| formula | symmetry | measured | theory | remark | formation energy [eV/atom] |
|---|---|---|---|---|---|
| monoclinic Mg2Pd5Ag3Au2 | Cm | - | MS-PBEl | doubtful: it includes the strain energy of another functional's geometry | -0.34 |
| tetragonal TiNb2Mo3 | P4/mmm | - | DFT-HSE06 | doubtful: it includes the strain energy of another functional's geometry | -0.06 |
| trigonal Mg2MnI6 | P-31m | - | r²SCAN+rVV10 | - | -1.36 |
| triclinic ZnHg2Se3 | P1 | - | PET-OMat-S+D3(BJ) (machine-learned potential) | - | -0.27 |
| monoclinic Pb3CdS2Te2 | Pm | - | DFT-r2SCAN | - | -0.55 |
| monoclinic In3GaTeSe3 | Pm | - | r²SCAN+rVV10 | doubtful: it includes the strain energy of another functional's geometry | -0.59 |
| LaAuSi | P63/mmc | - | DFT (LDA) | doubtful: it includes the strain energy of another functional's geometry | -0.86 |
| tetragonal HfZr4Ag | P4/mmm | - | r²SCAN+rVV10 | - | -0.01 |
| triclinic RbCaVI5Cl | P1 | - | DFT-PBEsol | - | -1.34 |
| rhombohedral GaSnTe | R-3m | - | vdW-DF-cx | doubtful: it includes the strain energy of another functional's geometry | -0.13 |
| tetragonal VCr2Co5 | I4/mmm | - | DFT-PBEsol | - | -0.02 |
| A15 Zr3Au | Pm-3n | - | MACE-MPA-0 (machine-learned potential) | - | -0.35 |
| rhombohedral Mg2HfGeO6 | R3 | - | TM | doubtful: the cell isn't fully relaxed | -2.75 |
| orthorhombic ZrTiSi4 | Pmma | - | MS0 | doubtful: it includes the strain energy of another functional's geometry | -0.42 |
| orthorhombic VF3 | Pnma | VF3 (R-3c): formation enthalpy = -1263 kJ/mol (quoted experimental enthalpy) | DFT-r2SCAN | - | -3.28 |
| Cu4ZrS4 | I-42m | - | DFT-PBEsol | - | -0.63 |
| rhombohedral Rb2InBiCl6 | R3 | - | DFT-HSE06 | - | -1.45 |
| monoclinic In2Se5 | Cc | - | r²SCAN+D3(BJ) | - | -0.47 |
| hexagonal YPdSn | P-62m | - | DFT-PBEsol | - | -1.00 |
| orthorhombic VSnS4 | Pmn21 | - | r²SCAN+D3(BJ) | - | -0.75 |
| tetragonal BaSrAgSbO6 | I-4 | - | PBEsol+D3(BJ) | - | -1.95 |
| tetragonal TaPO5 | P4/nmm | - | DFT-PBEsol | - | -2.66 |
| monoclinic TiV3C2AsP | Cm | - | DFT-HSE06 | doubtful: it includes the strain energy of another functional's geometry | -0.85 |
| CaMgAg5 | I-4m2 | - | r²SCAN+D3(BJ)-ATM+SOC | - | -0.20 |